Simulation summary

W3N (P6322, no. 182), external pressure of 6 GPa; r2SCAN; lattice constant a: 5.060 Å; lattice constant c: 4.715 Å; density: 17.97 g/cm³; mean distance to the nearest neighbour: 2.087 Å; shortest distance from N to its first shell of neighbours: 2.087 Å; longest distance from N to its first shell of neighbours: 2.087 Å
C2H8ClNOGe (P-1, no. 2), external pressure of 3 GPa; HSE06+D3; lattice constant a: 5.406 Å; lattice constant b: 6.043 Å; lattice constant c: 8.416 Å; density: 2.188 g/cm³; mean distance to the nearest neighbour: 1.308 Å; shortest distance from H to its first shell of neighbours: 1.086 Å
Lu2CCl2 (R-3m, no. 166), external pressure of 3 GPa; HSE06+D3; lattice constant a: 3.565 Å; lattice constant c: 26.30 Å; density: 7.449 g/cm³; mean distance to the nearest neighbour: 2.529 Å; shortest distance from Cl to its first shell of neighbours: 2.678 Å; longest distance from Cl to its first shell of neighbours: 2.678 Å; vs measured: Lu2CCl2 (3R, R-3m) at ambient pressure: a = 3.602, c = 27.16 Å
Ag2CdSiSe3Te (Cm, no. 8), external pressure of 1 GPa; HSE06; lattice constant a: 8.453 Å; lattice constant b: 8.286 Å; lattice constant c: 7.368 Å; density: 5.600 g/cm³; mean distance to the nearest neighbour: 2.447 Å; shortest distance from Te to its first shell of neighbours: 2.507 Å
CaIn2SiO6 (Cc), at 2 GPa; r2SCAN; lattice constant a: 10.73 Å; lattice constant b: 9.043 Å; lattice constant c: 5.555 Å; density: 5.103 g/cm³; mean distance to the nearest neighbour: 1.893 Å; shortest distance from O to its first shell of neighbours: 1.614 Å
TiCo2NiSi5 (P3m1, no. 156), +1.6% uniaxial strain parallel to [11-20]; r2SCAN; lattice constant a: 3.818 Å; lattice constant c: 9.359 Å; density: 5.076 g/cm³; mean distance to the nearest neighbour: 2.308 Å; shortest distance from Ni to its first shell of neighbours: 2.323 Å; longest distance from Ni to its first shell of neighbours: 2.487 Å
hexagonal tungsten(VI) oxide (P6/mmm, no. 191); HSE06; lattice constant a: 7.370 Å; lattice constant c: 3.790 Å; density: 6.479 g/cm³; mean distance to the nearest neighbour: 1.896 Å; shortest distance from W to its first shell of neighbours: 1.895 Å; longest distance from W to its first shell of neighbours: 1.898 Å; vs measured: a = 7.298, c = 3.899 Å (powder, diffraction); WO3 (P21/c): density = 7.16 g/cm³
Ni2Ag2In5Bi (P3m1, no. 156); r2SCAN; lattice constant a: 4.536 Å; lattice constant c: 11.87 Å; density: 8.759 g/cm³; mean distance to the nearest neighbour: 2.764 Å; shortest distance from In to its first shell of neighbours: 2.631 Å; longest distance from In to its first shell of neighbours: 3.483 Å
C7H9NO6S (P-1), at 0.5 GPa; r2SCAN+D3(BJ); lattice constant a: 5.031 Å; lattice constant b: 7.377 Å; lattice constant c: 11.76 Å; density: 1.802 g/cm³; mean distance to the nearest neighbour: 1.161 Å; shortest distance from S to its first shell of neighbours: 1.447 Å; vs measured: C7H9NO6S (P-1): a = 5.206, b = 7.577, c = 11.837 Å (single crystal, 293 K, single-crystal X-ray diffraction, on the paper's own axes)
Li2CeN2 (P-3m1, no. 164); r2SCAN; lattice constant a: 3.570 Å; lattice constant c: 5.431 Å; density: 5.042 g/cm³; mean distance to the nearest neighbour: 2.116 Å; vs measured: a = 3.557, c = 5.496 Å
CaAu4Ag2 (I4/mmm, no. 139); r2SCAN; lattice constant a: 7.145 Å; lattice constant c: 5.380 Å; density: 12.62 g/cm³; mean distance to the nearest neighbour: 2.816 Å
ZrNbW4Cr2N4 (I4mm); r2SCAN; lattice constant a: 4.313 Å; lattice constant c: 15.18 Å; density: 12.69 g/cm³; mean distance to the nearest neighbour: 2.118 Å; shortest distance from Cr to its first shell of neighbours: 1.941 Å; longest distance from Cr to its first shell of neighbours: 1.983 Å
Sr2CaBr6 (C2/m, no. 12), +1.5% uniaxial strain parallel to [001]; HSE06+D3; lattice constant a: 17.45 Å; lattice constant b: 4.523 Å; lattice constant c: 7.971 Å; density: 3.668 g/cm³; mean distance to the nearest neighbour: 2.972 Å; shortest distance from Ca to its first shell of neighbours: 2.915 Å
Ca3PdCu (P21/m, no. 11); r2SCAN; lattice constant a: 7.905 Å; lattice constant b: 4.227 Å; lattice constant c: 8.348 Å; density: 3.702 g/cm³; mean distance to the nearest neighbour: 2.880 Å; β of the conventional cell: 111.0 °
ordered PbSe0.5Te0.5 (P4/mmm, no. 123); HSE06; lattice constant a: 4.493 Å; lattice constant c: 6.357 Å; density: 8.035 g/cm³; mean distance to the nearest neighbour: 3.177 Å
CdSn4Se5 (I4/m, no. 87), external pressure of 3 GPa; r2SCAN; lattice constant a: 9.266 Å; lattice constant c: 5.888 Å; density: 6.452 g/cm³; mean distance to the nearest neighbour: 2.862 Å; shortest distance from Cd to its first shell of neighbours: 2.824 Å; longest distance from Cd to its first shell of neighbours: 2.944 Å
neptunium (P4/nmm, no. 129), +3% biaxial strain parallel to (001); r2SCAN; lattice constant a: 4.708 Å; lattice constant c: 3.371 Å; density: 21.08 g/cm³; mean distance to the nearest neighbour: 2.566 Å; shortest distance from Np to its first shell of neighbours: 2.566 Å; longest distance from Np to its first shell of neighbours: 2.566 Å; vs measured: unstrained Np (β (Ad), P4/nmm): a = 4.9, c = 3.39 Å (form stable at 278-540 C); unstrained Np (β, tetragonal, P4/nmm): density = 19.36 g/cm³ (phase stable 553-850 K)
YbMn2Ge2 (I4/mmm, no. 139), +1.6% biaxial strain parallel to (001); r2SCAN (remark: not the ground state); lattice constant a: 4.218 Å; lattice constant c: 10.75 Å; density: 7.434 g/cm³; mean distance to the nearest neighbour: 2.676 Å; shortest distance from Yb to its first shell of neighbours: 3.239 Å; longest distance from Yb to its first shell of neighbours: 3.417 Å; vs measured: unstrained YbMn2Ge2 (I4/mmm): a = 4.043, c = 10.941 Å (diffraction)
Ag2GeS3 (Cmc21, no. 36), +2.4% biaxial strain parallel to (100); HSE06; lattice constant a: 11.62 Å; lattice constant b: 7.226 Å; lattice constant c: 6.594 Å; density: 4.611 g/cm³; mean distance to the nearest neighbour: 2.321 Å; shortest distance from Ge to its first shell of neighbours: 2.174 Å; vs measured: Ag2GeS3 (Cmc21): a = 11.788, b = 7.075, c = 6.343 Å (300 K, synchrotron powder XRD, on the paper's own axes); unstrained Ag2GeS3 (orthorhombic, Cmc21): density = 4.82 g/cm³ (experimental)
V2MoNi (P4/mmm, no. 123); r2SCAN; lattice constant a: 4.111 Å; lattice constant c: 3.103 Å; density: 8.123 g/cm³; mean distance to the nearest neighbour: 2.575 Å; shortest distance from V to its first shell of neighbours: 2.575 Å; longest distance from V to its first shell of neighbours: 3.103 Å
Nb3V (Cmcm), -3% uniaxial strain along [001]; r2SCAN; lattice constant a: 9.137 Å; lattice constant b: 9.305 Å; lattice constant c: 3.151 Å; density: 8.172 g/cm³; mean distance to the nearest neighbour: 2.745 Å; longest distance from V to its first shell of neighbours: 3.353 Å
RuAlO3 (R-3, no. 148); PBEsol; lattice constant a: 4.847 Å; lattice constant c: 14.07 Å; density: 6.127 g/cm³; mean distance to the nearest neighbour: 1.892 Å
layered perovskite distrontium ruthenate; r2SCAN; lattice constant a: 3.855 Å; lattice constant c: 12.84 Å; density: 5.926 g/cm³; mean distance to the nearest neighbour: 2.119 Å; shortest distance from O to its first shell of neighbours: 1.927 Å; longest distance from O to its first shell of neighbours: 2.082 Å; vs measured: a = 3.871, c = 12.74 Å (K2NiF4 type, 295 K), density = 5.911 g/cm³ (K2NiF4 type)
PbSn2ZnTe4 (Pmm2, no. 25); r2SCAN; lattice constant a: 4.418 Å; lattice constant b: 6.337 Å; lattice constant c: 9.137 Å; density: 6.623 g/cm³; mean distance to the nearest neighbour: 2.959 Å; shortest distance from Te to its first shell of neighbours: 2.649 Å
HfZr5N5 (C2/m, no. 12); r2SCAN; lattice constant a: 10.25 Å; lattice constant b: 4.586 Å; lattice constant c: 6.454 Å; density: 8.137 g/cm³; mean distance to the nearest neighbour: 2.246 Å; β of the conventional cell: 108.6 °
C8H5ClN4 (P-1, no. 2), external pressure of 1.5 GPa; r2SCAN+D3(BJ); lattice constant a: 3.532 Å; lattice constant b: 9.601 Å; lattice constant c: 11.00 Å; density: 1.797 g/cm³; mean distance to the nearest neighbour: 1.216 Å; shortest distance from N to its first shell of neighbours: 1.320 Å; vs measured: C8H5ClN4 (P-1): a = 3.755, b = 10.098, c = 11.314 Å (187 K, X-ray diffraction, on the paper's own axes)
tungsten diarsenide (C2/m, no. 12); r2SCAN; lattice constant a: 9.079 Å; lattice constant b: 3.351 Å; lattice constant c: 7.715 Å; density: 10.84 g/cm³; mean distance to the nearest neighbour: 2.544 Å; β of the conventional cell: 119.4 °; vs measured: a = 9.079, b = 3.318, c = 7.692 Å (on the paper's own axes)
niobium pentaiodide (P-1, no. 2), external pressure of 2 GPa; r2SCAN+D3(BJ); lattice constant a: 6.791 Å; lattice constant b: 7.384 Å; lattice constant c: 10.06 Å; density: 5.756 g/cm³; mean distance to the nearest neighbour: 2.703 Å; shortest distance from Nb to its first shell of neighbours: 2.634 Å; vs measured: NbI5 (P-1): a = 7.591, b = 10.322, c = 6.977 Å (X-ray diffraction, on the paper's own axes); NbI5 (phase not stated) at ambient pressure: density = 5.32 g/cm³
ZrSnSSe3, sheet, +1% in-plane uniaxial strain perpendicular to the shortest lattice vector; r2SCAN; lattice constant a: 3.761 Å; lattice constant b: 6.773 Å; mean distance to the nearest neighbour: 2.582 Å; height between the outermost atoms: 3.106 Å; longest distance from Sn to its first shell of neighbours: 3.147 Å; transverse strain in the plane: -0.270 %
C6H5NO3 (P21/m, no. 11), external pressure of 1 GPa; HSE06+D3; lattice constant a: 6.690 Å; lattice constant b: 5.860 Å; lattice constant c: 7.698 Å; density: 1.662 g/cm³; mean distance to the nearest neighbour: 1.143 Å
Ni4Cu5Sn3 (P3m1, no. 156), +1% biaxial strain parallel to (11-20); r2SCAN; lattice constant a: 4.244 Å; lattice constant c: 10.44 Å; density: 9.359 g/cm³; mean distance to the nearest neighbour: 2.557 Å; shortest distance from Cu to its first shell of neighbours: 2.538 Å; longest distance from Cu to its first shell of neighbours: 3.000 Å
Sb4S3 (R-3m, no. 166); r2SCAN+rVV10; lattice constant a: 4.024 Å; lattice constant c: 39.59 Å; density: 5.233 g/cm³; mean distance to the nearest neighbour: 2.768 Å